Formula & Space group & System & Theory & Remark & Result & observed \\
\hline
Y2CuSe & P2_1/m, No. 11 & V_Se^{×}, 32-atom cell, chemical potentials of the pure elements & DFT (r2SCAN) & - & E_form 4.60 eV & - \\
VMnFeGa & F-43m & (110) surface, 8.0 Å film & DFT (PBEsol) & doubtful & DOS within ~0.2 eV of E_F 0.799 states/eV per atom; spin polarization ratio near the Fermi energy -37.09 %; largest on-site spin moment 2.709 Bohr magnetons & - \\
RaCd2P2 & P-3m1, No. 164 & (11-20)-oriented surface, 8.8 Å thick & DFT (PBEsol) & - & EA 3.20 eV & - \\
Pd2Cu5 & C2/m, No. 12 & - & SOGGA & - & DOS within ~0.4 eV of E_F 0.320 states/eV per atom & - \\
InGaNAs & Pmc2_1, No. 26 & (110)-oriented surface, 9.9 Å thick & HISS+SOC & - & calculated direct band gap 1.756 eV & - \\
K2BaCd2Te4 & C2/m, No. 12 & - & DFT (PBEsol) & - & VRH shear modulus G 5.31 GPa; VRH Young's modulus 13.71 GPa; Poisson's ratio (Hill) 0.291; polycrystalline longitudinal sound velocity 1.955 km/s; transverse acoustic velocity v_T in polycrystalline form 1.060 km/s & - \\
CaNb2Ir2 & I4/mmm & Sc substituting for Nb, 1 in 10 & r²SCAN+SOC & - & DOS within ~0.4 eV of E_F 0.468 states/eV per atom & - \\
Y3Zr2N4 & P-3m1, No. 164 & V_N^{×} (site 2 of 2), simulation box of 36 atoms & DFT (PBEsol) & - & DOS within ~0.4 eV of E_F 0.409 states/eV per atom & - \\
tin disulfide (SnS2) & I4_1/amd, No. 141 & Pb_Sn, site fraction 1/8 & DFT (PBEsol) & - & lattice parameter a 7.363 Å; lattice constant c 10.40 Å; average of the 6 shortest interatomic distances from the doping site 2.667 Å; volume change per atom 1.418 % & - \\
CaMg5Cu2 & Immm, No. 71 & (010)-oriented surface, 12.3 Å thick & hybrid DFT (HSE06) & - & work function 3.37 eV & - \\
RhCo5Ni2 & Pmmn, No. 59 & (100)-oriented surface, 10.1 Å thick & DFT (PBEsol) & - & ⟨d_NN⟩ 2.427 Å; film thickness t from the outermost nuclear positions 8.106 Å; smallest interatomic separation 2.393 Å & - \\
Rb2HgGeSe4 & I-42m & (001) surface, 10.4 Å film & DFT-LDA & - & work function 5.30 eV & - \\
CdZn2S2Se & Cm & In substituting for Cd (next to 4 S), 1 in 6 & DFT (r2SCAN) & - & lattice parameter a 6.899 Å; lattice constant b 3.983 Å; lattice constant c 19.98 Å; average of the 4 shortest interatomic distances from the doping site 2.575 Å; volume change per atom 1.027 % & - \\
HfTi2B4 & Immm, No. 71 & Ti-site vanadium, site fraction 1/10 & MS0 & doubtful: it includes the strain energy of another functional's geometry & substitution energy 0.24 eV & - \\
NbGe & - & (001)-oriented film, approximately 10 Å thick & DFT (r2SCAN) & - & work function 4.08 eV & - \\
HfPd2Au6 & C2/m, No. 12 & (100)-oriented surface, 11.7 Å thick & r²SCAN+SOC & doubtful: it includes the strain energy of another functional's geometry & E_surf 1.13 J/m^2 & - \\
Hf4FePt & P4/mcc, No. 124 & (101)-oriented surface, 6.3 Å thick & DFT (PBEsol) & - & E_surf 2.10 J/m^2 & - \\
MnFe5Ni6 & C2/m & - & PET-OMat-S (machine-learned potential) & - & bulk modulus B_0 152 GPa & - \\
MgGa2Te4 & R-3m, No. 166 & Te_Mg^{×}, 28-atom cell, chemical potentials of the pure elements & PET-OMat-S+D3(BJ) (machine-learned potential) & - & E_form 2.72 eV & - \\
Ba3In2Ge4 & C2/m, No. 12 & (110)-oriented surface, 8.4 Å thick & DFT (r2SCAN) & - & ⟨d_NN⟩ 2.881 Å; film thickness t from the outermost nuclear positions 7.486 Å; smallest interatomic separation 2.470 Å & - \\
TaCl3Br & Immm & S substituting for Br, 1 in 8 & r²SCAN+D3(BJ) & - & net spin magnetisation per cell 1 Bohr magnetons; largest on-site spin moment 0.281 Bohr magnetons & - \\
beta-cobalt & - & (110)-oriented surface, 6.1 Å thick & MACE-MPA-0 (machine-learned potential) & - & E_surf 2.62 J/m^2 & Co (Fm-3m): mean surface energy = 2.282 J/m² (high temperature, near melting point) \\
delafossite PtCoO2 & - & Au_Pt, site fraction 1/7 & WC & doubtful: it includes the strain energy of another functional's geometry & substitution energy 0.99 eV & - \\
Ta8Co3NiAl12 & R-3m, No. 166 & - & MACE-MPA-0 (machine-learned potential) & - & Θ_D (elastic) 450.5 K & - \\
Mg6Ir2Ag & P-3m1, No. 164 & Al_Mg (next to 4 Ir and 10 Mg), site fraction 1/24 & r²SCAN+SOC & doubtful: it includes the strain energy of another functional's geometry & substitution energy -0.31 eV & - \\
6H-BaFeO3 & P6_3/mmc, No. 194 & La_Ba (site 2 of 2), site fraction 1/6 & DFT (r2SCAN) & - & DOS within ~0.4 eV of E_F 0.261 states/eV per atom; spin polarization ratio near the Fermi energy -93.20 %; net spin magnetisation per cell 19 Bohr magnetons; largest on-site spin moment 3.774 Bohr magnetons & - \\
Na2H2Ni3P2O10 & P-1, No. 2 & As_O (site 3 of 4), site fraction 1/20 & r²SCAN+rVV10 & doubtful: the run may have ended in a false, metastable or unconverged electronic or spin state & net spin magnetisation per cell 13 Bohr magnetons; largest on-site spin moment 1.698 Bohr magnetons & - \\
sodium gallate (NaGaO2) & I-42d, No. 122 & - & DFT-LDA & doubtful: it relaxed to a cell whose proportions differ from the given one's by over 8% & cell volume per atom 12.4 Å³/atom & NaGaO2 (Pna21): volume = 13.12 Å³/atom (diffraction) \\
Ge2Si & C2 & (100) surface, 8.3 Å film, hydrogen-capped & DFT-LDA & - & EA 3.17 eV & - \\
Nb3MoRu2 & Cmmm & (010) surface, 13.4 Å film & DFT-LDA & - & work function 4.38 eV & - \\
CuNiCo6Al4 & I4/mmm, No. 139 & - & DFT (PBEsol) & - & cell volume per atom 11.1 Å³/atom & - \\
Ti3NbC2N2 & R3m, No. 160 & (11-20)-oriented surface, 4.6 Å thick & hybrid DFT (HSE06) & - & DOS within ~0.2 eV of E_F 0.309 states/eV per atom & - \\